Calculated properties

[GW (G₀W₀@PBE)] YGaP2 (P3m1, No. 156): calculated minimum direct band gap = 1.671 eV
[r²SCAN+rVV10] ordered InP0.5As0.5 (R3m, No. 160), +1.2% biaxial strain in the (0001) plane (remark: doubtful: it includes the strain energy of another functional's geometry): strain-induced change in total energy = 10.52 meV per atom
[HSE06@PBE] Na7LiB4O10 (P1, No. 1): calculated band gap = 5.37 eV
[PET-MAD-S 1.6 (machine-learned potential)] CuZnAs (F-43m, No. 216), -2% biaxial strain in the (001) plane: strain-induced change in total energy = 2.164 meV per atom, average in-plane stress (tensile positive) = -1.129 GPa
[MACE-MPA-0 (machine-learned potential)] MgNd2Cu2 (P4/mbm, No. 127), -1.6% biaxial strain in the (001) plane: volume = 23.2 Å³ per atom; vs measured: unstrained MgNd2Cu2 (P4/mbm): volume 23.26 Å³/atom (diffraction)
[PBE] BaY2MnO5 (Immm, No. 71), +1.6% uniaxial strain along [100]: D(E) averaged from about 0.2 eV below to about 0.2 eV above EF = 0.210 states/eV per atom, spin polarization near the Fermi level = -41.37 %, maximum local spin moment = 3.851 Bohr magnetons
[PBE] Ge9Si7 (P3m1): volume = 22.1 Å³ per atom
[PBEsol] SrAl2ZrO6 (P4/mmm, No. 123): modulus of rigidity (Hill average) = 142.0 GPa, isotropic Young's modulus in the Voigt–Reuss–Hill (VRH) scheme = 346.6 GPa, C11 = 381.2 GPa, C12 = 135.1 GPa, C13 = 111.0 GPa
[r2SCAN] SrSn2Si2 (P-3m1): D(E) averaged from about 0.2 eV below to about 0.2 eV above EF = 0.236 states/eV per atom
[LDA] wurtzite beryllium telluride (P63mc, No. 186): calculated minimum direct band gap = 3.356 eV; vs measured: BeTe (F-43m): smallest direct gap 4.1 eV (298 K)
[PET-OMat-S (machine-learned potential)] indium monotelluride (Fm-3m, No. 225), -3.6% biaxial strain in the (001) plane, other dimensions held: minimum optical phonon frequency ω_min at the Γ point (imaginary modes negative) = 55.37 cm⁻¹
[WC] In2VPO8 (Amm2, No. 38), +3.6% biaxial strain in the (001) plane: calculated band gap = 2.59 eV